1. AuCu4 (I4/m): EAM (force field) c44 41.51 GPa, polycrystalline Poisson's ratio ν (Hill average) 0.413, longitudinal acoustic velocity (polycrystalline average) 3.329 km s⁻¹, transverse sound velocity vt of the polycrystalline aggregate 1.282 km s⁻¹, elastic-constant Debye temperature TD 184.5 K
2. AsSBr (P6_3mc): r2SCAN+D3(BJ) (remark: without LO-TO splitting) highest phonon wavenumber at q = 0 (without LO–TO splitting) 333 cm^-1
3. ordered InTe0.5Se0.5 (Cm): r2SCAN+D3(BJ) average volume per atom 33 Å³ per atom
4. Ba2Mg3Si (R-3m): DFT-HSE06 E_f -0.1 eV/atom
5. Ba2La2AgAuSe2Te4 (Amm2): DFT-r2SCAN (remark: doubtful: it includes the strain energy of another functional's geometry) E_f -1.6 eV/atom
6. Y3C (R-3c), on the lattice of Y3O: DFT-r2SCAN mean distance to the closest neighbouring atom 2.462 Å, mean C-site bond distance (CN = 6) 2.462 Å
7. LaGa6Al (P4/mmm): WC (remark: doubtful: the k-mesh, or the interpolation on it, may be too coarse) electronic density of states near the Fermi level (within about 0.2 eV) 0.382 states/eV per atom
8. AgCNS (C2/c), applied [010]–[100] shear of +4.5%: DFT-PBEsol lowest zone-center optical phonon frequency (negative if imaginary) 27.46 cm^-1, average ε∞ 5.069, directionally averaged long-wavelength refractive index 2.252
9. KLaSSe (R3m): EV93 CBM effective mass 0.92 m0
10. η-Mn3N2 (I4/mmm), -1.6% uniaxial strain along [001]: DFT (LDA) electronic density of states near the Fermi level (within about 0.4 eV) 0.461 states/eV per atom, largest single-site spin moment (m_max) 3.490 μ_B; vs observed: unstrained Mn3N2 (I4/mmm): ordered moment 3.4 μB (for Mn, 11 K, neutron powder diffraction)
11. TiNbSi (I4mm): DFT-PBEsol E_f -0.5 eV/atom
12. KYS2 (P-3m1), in the unit cell of KBiS2: DFT-HSE06 calculated smallest direct gap 4.186 eV, median optical excitation energy 7.345 eV